Benchmark for C2H3N3OS (P-1)

Volume: calculated: r²SCAN+rVV10 10.58 Å³/atom | lab: 11.48 Å³/atom (296 K, diffraction)